Compound, Symmetry, Functional, Result, lab value
Bi2GeO5, Cmc2_1, HSE, calculated least direct gap 3.90 eV; calculated band gap with spin-orbit coupling 3.47 eV, "Bi2GeO5 (orthorhombic, Cmc21): optical gap 3.35 eV (powder, nanostructure, from absorption edge near 370 nm, nanosheet microflowers, UV-vis diffuse reflectance)"
ordered AlSb0.5As0.5, I-42d, HSE06+D3, calculated least direct gap 1.77 eV; density 4.17 g/cm³; energy above competing phases 17 meV/atom, -
zinc scandium gallium oxide ZnScGaO4, R3m, HSE, calculated least direct gap 4.21 eV; calculated band gap with spin-orbit coupling 4.20 eV; density 5.13 g/cm³; energy above competing phases 34 meV/atom, -
Sr2ZnMoO6, I4/m, HSE, calculated least direct gap 3.82 eV, -
copper indium tin selenide CuInSnSe4, I-4, HSE, calculated least direct gap 1.26 eV; calculated band gap with spin-orbit coupling 1.16 eV, CuInSnSe4 (tetragonal): band gap 0.71 eV
La2ZnTiO6, P21/c, HSEsol, calculated least direct gap 4.71 eV; calculated band gap with spin-orbit coupling 4.71 eV; density 6.74 g/cm³; energy above competing phases -4 meV/atom, "band gap 3.9 eV (powder, diffuse reflectance)"
BiInTe, Pnma, HSE, calculated least direct gap 0.54 eV, -
ZrAuIn intermetallic, F-43m, HSE, calculated least direct gap 0.88 eV; calculated band gap with spin-orbit coupling 0.58 eV, -